Simulation summary

LDA gives matlockite (PbFCl) (P4/nmm) a theoretical band gap of 3.24 eV. In the lab, it shows a band gap of 5.2 eV (single crystal, reflection spectroscopy).
r2SCAN predicts that the ruthenium nickel germanide RuNiGe$_2$ (No. 31) has a theoretical band gap of 0.00 eV.
PBE0 predicts that GeSc$_2$Se$_2$Te$_2$ (No. 44) has a theoretical band gap of 1.61 eV.
HSE06@PBE predicts that KTlTeCl$_6$ (No. 131) (under 4.5 GPa pressure) has a theoretical band gap of 2.69 eV.